DFT results

ScTaO₄ [#2] (+0.5% uniaxial strain along [100]) was studied in SevenNet-l3i5 (machine-learned potential), where its cell volume per atom equals 11.3 Å^3/atom. Sc3InN4 [Cmmm] was studied in SevenNet-0 (machine-learned potential), where its cell volume per atom equals 11.8 Å^3/atom. tetragonal Ta [#136] (+1% biaxial strain in the (001) plane) was studied in EAM (force field), where its cell volume per atom equals 18.5 Å^3/atom. As measured, unstrained Ta (P-421m) has a volume of 18.41 Å³/atom (diffraction). Within MEAM (force field), B2 PdAl [#221] is found to have a cell volume per atom of 13.2 Å^3/atom. Within PET-OMat-S (machine-learned potential), Sc₅AlN₆ [#12] (+1% biaxial strain in the (001) plane) is found to have a cell volume per atom of 11.3 Å^3/atom. Within r2SCAN+rVV10, rock-salt PbTe [Fm-3m] is found to have a cell volume per atom of 34.3 Å^3/atom. In experiments on PbTe (Fm-3m), the volume is 33.36 Å³/atom (120 K, diffraction). LaScTa₂O₈ [#8] (+2% uniaxial strain along [100]) was studied in GGA-PBEsol, where its cell volume per atom equals 13.5 Å^3/atom. Within GGA-PBEsol, CSiO₄ [#109] (+2.4% uniaxial strain along [110]) is found to have a cell volume per atom of 9.5 Å^3/atom.